DFT results

crystal; space group; theory; calculated smallest direct gap [eV]; lab value
SnGeSTe; R3m; LDA (VWN); 0.331; -
monoclinic HfO2; P21/c; HSE06@PBE; 5.991; smallest direct gap = 5.61 eV (monoclinic, powder, 300 K, diffuse reflectance)
ZnS (zinc sulfide); P3m1; DFT (LDA); 1.946; ZnS (sphalerite, F-43m): band gap = 3.6 eV (at Γ)
HfGe3O8; C2/m; HSEsol; 3.313; -